{"compound": "rock-salt SrTe", "space_group": "Fm-3m", "method": "DFT-LDA", "average volume per atom [A^3/atom]": 34.9}
{"compound": "ordered Mg₀.₅Zn₀.₅Se", "space_group": "P3m1, no. 156", "system": "(0001) plane strained biaxially by -1%", "method": "DFT (PBEsol)", "average volume per atom [A^3/atom]": 24.0}
{"compound": "AuNa₂Sn", "space_group": "F4̄3m, no. 216", "method": "optB88-vdW", "average volume per atom [A^3/atom]": 22.4}
{"compound": "IrO₂", "space_group": "P4₂/mnm, no. 136", "system": "(001) plane strained biaxially by +1.2%", "method": "BLYP", "average volume per atom [A^3/atom]": 11.6, "observed": "unstrained IrO2 (P42/mnm): volume = 10.68 Å³/atom (diffraction)"}